| formula | space group | functional | volume [Å³ per atom] | observed |
|---|---|---|---|---|
| wurtzite cadmium oxide | P6₃mc | PBEsol | 16.1 | CdO (Fm-3m): volume = 12.94 Å³/atom (diffraction) |
| YSbS₃ | P2₁/m | r2SCAN | 23.3 | - |